Computed values

Formula; Space group; Functional; Incompressibility [GPa]; experiment
titanium oxide (Ti5O9); P-1; r²SCAN+U; 187; -
lithium vanadium fluoride (LiVF6); R-3; DFT (r2SCAN); 16; -
hafnium antimonide (HfSb); P213; DFT (r2SCAN); 117; -
sodium calcium silicide (Na2CaSi4); R-3m; r²SCAN+rVV10; 31; -
titanium tantalum nitride (Ti4TaN5); I4/m; DFT (r2SCAN); 307; -
ruthenium beryllium silicide (RuBe4Si); F-43m; DFT (r2SCAN); 199; -
Ni-Zn compound NiZn2; Immm; DFT (r2SCAN); 143; -
cesium vanadium tungsten sulfide (CsVW2S6); P-62m; r²SCAN+rVV10; 49; -
Rb2BaCu; P-3m1; DFT (LDA); 8; -
BaAg9; C2/m; DFT-PBEsol; 64; -
silver copper nickel oxide (AgCuNiO4); P2/m; DFT (r2SCAN); 64; -
calcium vanadium oxide (CaV2O4); P-1; r²SCAN+U; 131; -
barium thorium telluride (Ba2ThTe4); Pbam; r²SCAN+rVV10; 33; -
AsK2LiO4; P212121; DFT-PBEsol; 32; -
Ca3F14H4O12Tm12; P-3m1; DFT (r2SCAN); 115; -
Ge2Nb9Sb; P-3c1; DFT (r2SCAN); 180; -
cesium aluminum tin germanide (CsAlSn4Ge); I-4m2; DFT (r2SCAN); 37; -
NiPdO2; R-3m; DFT (r2SCAN); 198; -
lanthanum nickel phosphide (LaNiP2); Pnma; DFT (r2SCAN); 97; -
2H-CuScO2; P63/mmc; r²SCAN+rVV10; 153; -
lithium platinum antimonide (LiPtSb); P63/mmc; DFT (r2SCAN); 102; -
ThIrPd2; P4/mmm; DFT-PBEsol; 180; -
gadolinium silver titanium oxide (GdAgTi2O6); Pmn21; DFT (r2SCAN); 167; -
A15 IrMo3; -; DFT-PBEsol; 306; -
cesium actinium sulfide (CsAcS2); R-3m; r²SCAN+rVV10; 38; -
Ru-Rh-Al compound RuRhAl2; Fm-3m; DFT-PBEsol; 219; -
nickel digermanide (NiGe2); Fm-3m; DFT (r2SCAN); 122; -
Ge2SSe; P21/m; r²SCAN+rVV10; 28; -
barium indium selenide (Ba5In2Se8); Fmm2; DFT (r2SCAN); 31; -
tetragonal perovskite TiSnO3; P4mm; r²SCAN+U; 75; TiSnO3 (R-3): bulk modulus = 23 GPa (synchrotron powder diffraction in a diamond anvil cell to 19 GPa)
Ru-Rh-In compound RuRh3In4; P4/mmm; r²SCAN+rVV10; 183; -
calcium iron molybdenum oxide (Ca2FeMo3O12); C2/c; r²SCAN+U; 90; -